Task: estimate the HSE result for Mg5Pd (P-62m).
Answer: enthalpy of formation -0.3 eV atom⁻¹

Task: estimate the r2SCANh result for scheelite-type LuVO4 (I41/a).
Answer: computed electronic band gap 4.0 eV
As measured, LuVO4 (I41/amd) has a band gap of 3.8 eV (single crystal).

Task: estimate the HSE result for barium copper gold oxide (Ba₂CuAuO₄) (P4/mmm) (under biaxial strain of -3% in the (100) plane) (remark: doubtful: the cells may be in different spin or electronic states, so their differences needn't come from the stated change).
Answer: magnetic moment per atom 0.1 μB/atom

Task: estimate the GGA-PBEsol result for Pt₂Ag intermetallic (I4/mmm).
Answer: in-plane ρ0 × λ (⊥ c) 5.572 10⁻¹⁶ Ω m² and ρ0 × λ (∥ c) 9.315 10⁻¹⁶ Ω m²

Task: estimate the GGA-PBEsol result for manganese beryllium zinc oxide (MnBeZn₂O₄) (I4̄2m) (-0.8% uniaxial deformation along [110]).
Answer: magnetic moment per atom 0.6 μB/atom

Q: What does PET-OMAD-S (machine-learned potential) give for strontium scandium titanium oxide (SrSc₂TiO₆) (P3̄m1)?
A: The lowest zone-center optical phonon frequency (negative if imaginary) is -190.3 1/cm.

Task: estimate the HSE result for Ag₂Te₂Se (C2/m) (sheared by +1.2% between the [100] and [010] axes).
Answer: lowest zone-center optical phonon frequency (negative if imaginary) 36.82 1/cm

Q: What does RPA@r2SCAN give for Pt (I4/mmm)?
A: The total energy with respect to the face-centered cubic phase is 37.78 meV/atom.

Task: estimate the r²SCAN result for Al5Sn (Cmmm).
Answer: density ρ 3.944 g/cm3, mean nearest-neighbour (NN) spacing 2.816 Å, unit cell dimension a 4.185 Å, b-axis length 12.71 Å, unit-cell edge length c 4.015 Å and mean Sn-site bond distance (CN = 12) 2.981 Å

Task: estimate the HISS result for aluminum boride (AlB₂) (P6/mmm).
Answer: computed electronic band gap 0.0 eV

Task: estimate the r²SCAN result for Y2ZnGa3Al4 (P-4m2).
Answer: atomic volume 19 A^3/atom

Q: What does PET-MAD-S 1.6 (machine-learned potential) give for RbAuClF₂ (C2/m) (remark: doubtful: it relaxed to a cell whose proportions differ from the given one's by over 8%)?
A: The Debye characteristic temperature from elastic data is 124.4 K.

Q: What does r²SCAN give for Ti₂WAl intermetallic (Fm3̄m)?
A: The D(E) averaged from about 0.2 eV below to about 0.2 eV above EF is 0.653 states/eV per atom, the Fermi velocity averaged over the Fermi surface is 3.327 10⁵ m/s, the direction-averaged Drude plasma frequency is 3.585 eV and the ⟨ρλ⟩ (orientational average) is 12.70 10⁻¹⁶ Ω m².

Task: estimate the GGA-PBEsol result for Ir₂RhPt intermetallic (Pmm2).
Answer: D(E) averaged from about 0.2 eV below to about 0.2 eV above EF 1.049 states/eV per atom, Fermi velocity averaged over the Fermi surface 4.522 10⁵ m/s, Hill shear modulus 186.9 GPa, Young's modulus (Voigt–Reuss–Hill average) 473.6 GPa, direction-averaged Drude plasma frequency 7.818 eV and ⟨ρλ⟩ (orientational average) 4.990 10⁻¹⁶ Ω m²

Q: What does GGA-PBEsol give for tungsten nitride (W₃N₂) (R3̄m)?
A: The atomic volume is 11 A^3/atom.

Q: What does GGA-PBEsol give for MgZn₄Se₄Te (Imm2) (remark: doubtful)?
A: The direction-averaged optical dielectric constant is 7.165, the lattice thermal conductivity at room temperature, averaged over x, y and z is 8.114 W/(m K), the directionally averaged lattice thermal conductivity at room temperature without isotope scattering is 8.399 W/(m K) and the long-wavelength refractive index n∞ averaged over polarisation directions is 2.677.

Q: What does HISS give for Cu3SbSe4 (I-42m)?
A: The atomic volume is 23 A^3/atom.
As measured, Cu3SbSe4 (I-42m) has a volume of 22.59 Å³/atom (diffraction).

Task: estimate the PET-OMat-S (machine-learned potential) result for tin germanide (Sn₃Ge₂) (Imm2).
Answer: atomic volume 31 A^3/atom

Task: estimate the HISS result for Ga₃AlNSb₃ (Pm).
Answer: atomic volume 23 A^3/atom

Q: What does MACE-MPA-0 (machine-learned potential) give for Ge₅SnS₅Te (P3m1) (remark: doubtful: it relaxed to a cell whose proportions differ from the given one's by over 8%)?
A: The elastic stiffness coefficient c44 is 18.82 GPa, the Poisson's ratio from the Hill-averaged bulk and shear moduli is 0.293, the longitudinal wave velocity of the polycrystalline aggregate is 2.563 km s⁻¹, the transverse elastic wave velocity in the polycrystal is 1.387 km s⁻¹ and the Debye characteristic temperature from elastic data is 160.7 K.

Task: estimate the GFN1-xTB (tight binding) result for In₆P₄SbAs (Cm).
Answer: atomic volume 28 A^3/atom

Task: estimate the r²SCAN result for BeCu₂GeTe₃Se (P1).
Answer: atomic volume 24 A^3/atom

Q: What does GGA-PBEsol give for Sc3PtO (Pm-3m)?
A: The D(E) averaged from about 0.2 eV below to about 0.2 eV above EF is 1.160 states/eV per atom, the Hill shear modulus is 52.12 GPa, the Young's modulus (Voigt–Reuss–Hill average) is 139.1 GPa, the elastic stiffness coefficient c11 is 211.8 GPa, the elastic stiffness coefficient c12 is 104.3 GPa and the elastic stiffness coefficient c44 is 51.08 GPa.

Q: What does GGA-PBEsol give for MgCd2ZnS2O2 (Pm)?
A: The atomic volume is 18 A^3/atom.